famatinite-type In$_{3}$GaAs$_{4}$, -1.5% uniaxial strain along [001] / r²SCAN / calculated smallest direct gap 0.213 eV [measured: unstrained In0.75Ga0.25As (alloy, F-43m): band gap = 0.57 eV (12 K, band-to-band photoluminescence peak)]
C$_{18}$H$_{12}$N$_{4}$ [P$\bar{1}$], at 0.5 GPa / HSE06+D3(BJ) / calculated smallest direct gap 2.120 eV
BaZn7O8 [P3m1] / PBEsol+D3 / calculated smallest direct gap 0.871 eV
Mg$_{4}$CdSnS$_{6}$ [P2/m], on the lattice of Mg4CdZnS6 / HSE / calculated smallest direct gap 2.639 eV / hole eff. mass (directional harmonic avg.) 0.515 m_0